Formula  Symmetry  Case  Theory  Computed band-gap energy [eV]  measured
Zr2AuC  P63/mmc, no. 194  -  HSE06  0.0  -
LaTi2Ga2  I4/mmm  on the lattice of LaSc2Ga2  rVV10  0.0  -
LaYPt2B2N2  P4mm, no. 99  -  rev-vdW-DF2  0.0  -
Ge2N2O  Imm2, no. 44  -  SCAN0  5.1  -
FeSeS  Pmn21, no. 31  -  RS-DDH  1.2  -
lanthanum orthotantalate  C2/c, no. 15  -  HSE06  5.7  -
β-cristobalite-type GeO2  I-42d  -  r2SCAN  4.4  GeO2 (amorphous): optical gap 5.6 eV (absorption edge, fused glass)
Zn5Se2S2Te  Imm2  -  DD-r²SCANH  2.5  -
TiMoSi2C4  P3m1, no. 156  at 12 gigapascals  r2SCAN  0.0  -
Hf2Ru3Ni  R-3m, no. 166  -  HSE06  0.0  -
In3Al4Sb7  R3m, no. 160  -  HISS+SOC  1.4  -
AlGa3P2Sb2  C2, no. 5  -  CAM-B3LYP  4.0  -
cubic ceric oxide  -  -4.5% biaxial (110) strain at constant perpendicular cell length  HSE06  3.8  unstrained CeO2 (fluorite, Fm-3m): band gap 3.2 eV (single crystal, UV-visible absorption)
aluminium antimonate  P21, no. 4  -  HISS+SOC  6.2  -
NaInSe2  R3m, no. 160  -  r²SCAN0  2.9  -
Sc2Ru3Ir  R-3m, no. 166  keeping the Sc2Fe3Ir lattice  WC  0.0  -